{"compound": "triclinic C12H12N2Te2", "space_group": "P-1, No. 2", "method": "r2SCAN+D3(BJ)", "calculated bandgap energy [eV]": 1.57}
{"compound": "monoclinic Co1 Ni1 Si4 Ta2", "space_group": "Pm, No. 6", "method": "HSE06", "calculated bandgap energy [eV]": 0.00}
{"compound": "Nb2Ni7", "space_group": "C2/m", "system": "+1.5% shear strain between [100] and [010]", "method": "r2SCAN", "calculated bandgap energy [eV]": 0.00}
{"compound": "orthorhombic N", "space_group": "Cmcm, No. 63", "method": "r2SCAN+D3(BJ)", "calculated bandgap energy [eV]": 7.54, "measured": "N2 (Pa-3): optical gap = 8.5 eV (film, 6 K, VUV absorption)"}
{"compound": "tetragonal Al1 Ge1 Mn2", "space_group": "P4/mmm, No. 123", "method": "HSE06", "calculated bandgap energy [eV]": 0.00}
{"compound": "tetragonal Fe3 Pd4 Ru1 Sc8", "space_group": "I4/mmm, No. 139", "system": "at 9 gigapascals", "method": "TM", "calculated bandgap energy [eV]": 0.00}
{"compound": "rhombohedral Co3 Fe1 Sc2", "space_group": "R-3m, No. 166", "method": "LDA", "calculated bandgap energy [eV]": 0.00}
{"compound": "In2LaPt", "space_group": "Cmcm", "system": "on the lattice of Mg2LaPt", "method": "r2SCAN+SOC", "calculated bandgap energy [eV]": 0.00}
{"compound": "trigonal Cd3 Se2 Te1", "space_group": "P-3m1, No. 164", "method": "PBEsol", "calculated bandgap energy [eV]": 0.00}
{"compound": "SnSi3O8", "space_group": "Immm", "system": "-2.25% uniaxial strain along [100]", "method": "HSE06@PBE", "calculated bandgap energy [eV]": 5.96}
{"compound": "LuSeO3F", "space_group": "P-1", "method": "HSE06", "remark": "doubtful", "calculated bandgap energy [eV]": 5.54}
{"compound": "trigonal C2 In2 Nb1 Zr3", "space_group": "P3m1, No. 156", "method": "HSE06", "calculated bandgap energy [eV]": 0.00}
{"compound": "NaLiCrO4", "space_group": "I-4", "method": "HSE06", "calculated bandgap energy [eV]": 4.64}
{"compound": "monoclinic Ge4 S1 Se1 Sn4 Te6", "space_group": "Pm, No. 6", "system": "biaxial ε_∥ = +2%, (001) plane", "method": "PBE0", "calculated bandgap energy [eV]": 1.09}
{"compound": "triclinic Al1 Au2 In1 S1 Se3", "space_group": "P1, No. 1", "method": "TASK", "calculated bandgap energy [eV]": 2.69}
{"compound": "cubic Ba2 O6 Sc1 Sn1", "space_group": "Fm-3m, No. 225", "method": "HSE06", "calculated bandgap energy [eV]": 0.00}
{"compound": "cubic Co1 Cu1 P1", "space_group": "F-43m, No. 216", "system": "fixed CoCuAs cell", "method": "PBEsol", "calculated bandgap energy [eV]": 0.00}
{"compound": "zinc-blende Si0.5Ge0.5", "system": "+1% [001] uniaxial strain", "method": "PBEsol", "calculated bandgap energy [eV]": 0.40, "measured": "Si0.5Ge0.5 (alloy, amorphous): optical gap = 1.45 eV (film, hydrogenated a-Si,Ge:H, about 50 at.% Ge, glow discharge, Tauc plot)"}
{"compound": "orthorhombic Ge2 Pb1 Si1", "space_group": "Amm2, No. 38", "system": "+0.8% [100] uniaxial strain", "method": "HSE06", "calculated bandgap energy [eV]": 0.00}
{"compound": "stannite-type Cu2HgSiTe4", "system": "at 1 gigapascals", "method": "HSE06", "calculated bandgap energy [eV]": 0.92}
{"compound": "orthorhombic Be1 Cd3 Se1 Te3", "space_group": "Amm2, No. 38", "method": "WC", "calculated bandgap energy [eV]": 0.84}
{"compound": "NbMnGaC", "space_group": "P-6m2", "system": "on the lattice of VMnGaC", "method": "PBEsol+DMFT", "calculated bandgap energy [eV]": 0.00}
{"compound": "monoclinic As1 F1 O1", "space_group": "Cc, No. 9", "system": "at 4 gigapascals", "method": "LDA", "calculated bandgap energy [eV]": 3.89}
{"compound": "trigonal C8 Si7 W1", "space_group": "P3m1, No. 156", "method": "HSE06", "calculated bandgap energy [eV]": 0.00}
{"compound": "Sc3Al2Ga2N7", "space_group": "R3m", "method": "HLE16", "calculated bandgap energy [eV]": 1.43}
{"compound": "Y6CoBiSb", "space_group": "P-6", "method": "PBEsol", "calculated bandgap energy [eV]": 0.00}
{"compound": "orthorhombic Cu1 Mo1 O4", "space_group": "Cmcm, No. 63", "system": "+1.6% [100] uniaxial strain", "method": "GW (G0W0@HSE06)", "calculated bandgap energy [eV]": 5.09}
{"compound": "monoclinic Hf2 Se4 Te2 Zr1", "space_group": "Cm, No. 8", "system": "at 8 gigapascals", "method": "HSE06+D3(BJ)", "calculated bandgap energy [eV]": 0.00}
{"compound": "orthorhombic Ag1 K1 O2", "space_group": "Pmmm, No. 47", "system": "biaxial ε_∥ = -2%, (001) plane", "method": "TASK", "calculated bandgap energy [eV]": 1.35}
{"compound": "trigonal Ag1 Cl3 Mg1", "space_group": "P-31m, No. 162", "method": "HSE06", "remark": "doubtful: it relaxed to a cell whose proportions differ from the given one's by over 8%", "calculated bandgap energy [eV]": 4.69}
{"compound": "rhombohedral Co1 Ni1 Si3 V1", "space_group": "R3m, No. 160", "system": "+2.25% [1-100] uniaxial strain", "method": "mBJ", "remark": "doubtful: the gap is so narrow that the bands may be crossed or inverted", "calculated bandgap energy [eV]": 0.02}
{"compound": "orthorhombic Ba1 Cu2 O3", "space_group": "Cmmm, No. 65", "method": "HSE06", "calculated bandgap energy [eV]": 0.00}